Simulation summary

Within r²SCAN+SOC, the Mn-Co-Ru compound Mn4CoRu [Cmmm] is found to have a magnetic anisotropy constant of 0.074 MJ/m³ and a magnetic anisotropy energy of 0.0073 meV per magnetic atom.

Rh2AuZn9 [P4/mmm] was studied in DFT (r2SCAN), where its field gradient Vzz (Au) equals 2.78 ×10²¹ V/m², its field gradient's asymmetry (Au) equals 0.00, its quadrupole coupling size (Au) equals 36.7 MHz and its highest NQR line (Au) equals 18.4 MHz.

Within r²SCAN+rVV10, Br4F2IrRb2 [I4/mmm] is found to have a sizes of spin moments (with spin-orbit coupling, Ir) of 0.37 μB and a net spin moment (with spin-orbit coupling) of 0.76 μB per formula unit.

the cobalt iridium copper silicide CoIrCuSi [F-43m] was studied in DFT (r2SCAN), where its Curie Weiss temperature equals -465 K.

Within r²SCAN+rVV10 with HSE06 band edges, orthorhombic BiF3 (100)/cubic PbS (111) is found to have a conduction offset (film less substrate) of 1.63 eV.

BrO12Sr5V3 [P6_3/m] (absolute temperature 300 K) was studied in DFT (r2SCAN), where its lattice thermal conductivity within one 100 nm grain (c) equals 1.2 W/(m K).

C15 PrPt2 was studied in hybrid DFT (HSE06), where its undoped conductivity over relaxation time (300 K) equals 250 ×10¹⁸ per Ω m s, its undoped conductivity over relaxation time (600 K) equals 260 ×10¹⁸ per Ω m s and its undoped conductivity over relaxation time (900 K) equals 270 ×10¹⁸ per Ω m s.

Within r²SCAN+U shifted to the HSE06 gap, the yttrium titanium oxide YTiO3 [Cc] is found to have an onset of direct absorption at 10 per μm of 2.45 eV.

A neutral Pt monovacancy in Co-Pt compound CoPt3 [Pm-3m] (in the platinum-rich limit) was studied in DFT (r2SCAN) (remark: ends as Co on Pt's site, 4.7 Å from a vacancy of Co), where its formation energy equals 1.13 eV.

the potassium europium bromide KEuBr3 [Cmcm] was studied in r²SCAN+U, where its Curie Weiss temperature equals 2.9 K.

Electrons in strontium tin phosphide SrSnP [P4/nmm] was studied in HSE06+SOC, where its Seebeck coefficient at 600 K (doping 1e+18 per cm³) equals -4 μV/K and its Seebeck coefficient at 600 K (doping 1e+19 per cm³) equals -4 μV/K.

melt-quenched amorphous Co60B26Y14 was studied in DFT (r2SCAN) (remark: a learned potential made the glass; the density missed its lab check), where its mean coordination by solid-angle shells equals 11.320 and its mean bond length by solid-angle shells equals 2.513 Å.

Within r²SCAN+SOC, Y2Ru3Zn [R-3m] is found to have an orbital moments (spins along c, Ru) of 0.034 μB, an orbital moments (spins along a, Y) of -0.005 μB and an orbital moments (spins along a, Ru) of 0.040 μB.

Within r²SCAN+rVV10, the 197Au Mössbauer spectrum of AuSe2Te3Y6 [C2/m] is found to have a quadrupole splitting (Au) of 0.35 mm/s.

B2AsP [I-42d] was studied in DFT (r2SCAN), where its hole polaron mass equals 0.34 m_e.

Within r²SCAN+rVV10, Bi6SiTe10 [R-3m] (remark: has imaginary modes; without LO-TO splitting) is found to have a highest zone-center phonon of 221 cm-1.

the Hf-Rh-Ir compound Hf2Rh3Ir3 [Pmmm] was studied in DFT (r2SCAN), where its field gradient Vzz (Hf) equals -3.05 ×10²¹ V/m², its quadrupole coupling size (Hf) equals 248 MHz and its highest NQR line (Hf) equals 47.7 MHz.

Within DFT (r2SCAN), the 197Au Mössbauer spectrum of Zr-Au-Ga compound Zr2AuGa3 [Cm] is found to have a quadrupole splitting (Au) of 1.53 mm/s, a field gradient Vzz (Au) of 14.1 ×10²¹ V/m² and a field gradient's asymmetry (Au) of 0.39.

Within hybrid DFT (HSE06), a Co interstitial in glassy Zn20Sn20O60 (remark: this method missed its lab check; a learned potential made the glass; often inside a band) is found to have a standard deviation over sites of the vertical level above valence band (charge +2 to +3) of 0.21 eV.

Within DFT (r2SCAN), Ag5AuIn2 [Pbam] is found to have a field gradient Vzz (Au) of -6.97 ×10²¹ V/m², a field gradient's asymmetry (Au) of 0.72, a quadrupole coupling size (Au) of 92.1 MHz and a highest NQR line (Au) of 49.9 MHz.

The 193Ir Mössbauer spectrum of Sr-Ir-Ga compound Sr3Ir2Ga3 [Cmcm] was studied in DFT (r2SCAN), where its quadrupole splitting (Ir) equals -1.54 mm/s, its field gradient Vzz (Ir) equals -9.78 ×10²¹ V/m² and its field gradient's asymmetry (Ir) equals 0.38.

Within r²SCAN shifted to the HSE06 gap, the francium copper fluoride Fr2CuF8 [I4/mmm] is found to have a calculated onset above band gap of 0.76 eV, an onset of direct absorption at 10 per μm of 3.07 eV, a direct absorption at 589 nm of 0.00 per μm and an efficiency of an ideal solar cell 0.5 μm thick by direct absorption of 3.5 %.

chalcopyrite MgGeP2 (101) grown on tetragonal AgAlSe2 (101), fit 4 was studied in r²SCAN+rVV10, where its work of separation equals 0.76 J/m² and its interface dipole equals -0.54 eV.

glassy Sb24Se28Te28S20 was studied in r²SCAN+rVV10, where its mean coordination equals 2.340.

Mg2Co2Sn [P4/mbm] was studied in r²SCAN+SOC, where its orbital moments (spins along [110], Co) equals 0.081 μB.

Within r²SCAN+U shifted to the HSE06 gap, tetragonal LiMnO2 [I4_1/amd] is found to have an onset of direct absorption at 10 per μm of 3.87 eV.

Within DFT (r2SCAN), Ir [P4_2/mnm] is found to have a field gradient Vzz (Ir) of 3.10 ×10²¹ V/m², a field gradient's asymmetry (Ir) of 0.28, a quadrupole coupling size (Ir) of 61.2 MHz and a highest NQR line (Ir) of 31.0 MHz.

Holes in beta-B2O3 [Cmc21] was studied in HSE06+SOC, where its Seebeck coefficient at 300 K (doping 1e+18 per cm³) equals 740 μV/K, its Seebeck coefficient at 300 K (doping 1e+19 per cm³) equals 542 μV/K, its Seebeck coefficient at 300 K (doping 1e+20 per cm³) equals 346 μV/K and its Seebeck coefficient at 300 K (doping 1e+21 per cm³) equals 164 μV/K.

the yttrium cobalt silicide Y2Co2Si [C2/c] was studied in DFT (r2SCAN), where its Neel temperature equals 177 K and its Curie Weiss temperature equals 83 K.

Within DFT (r2SCAN), the 197Au Mössbauer spectrum of Au-Zn compound AuZn13 [C2/m] is found to have a quadrupole splitting (Au) of -0.37 mm/s, a field gradient Vzz (Au) of -3.46 ×10²¹ V/m² and a field gradient's asymmetry (Au) of 0.30.

F3Sb [Ama2] was studied in revTPSS, where its calculated band gap equals 4.64 eV. When it is measured, the optical gap is 4.3 eV (UV-vis-NIR absorption edge).

Pm on Cd's site in MgCdO2 [R3m] (in the growth that favours it most) was studied in r²SCAN with HSE06 band edges (remark: further charges may be stable), where its formation energy with Fermi level in mid gap equals -0.26 eV.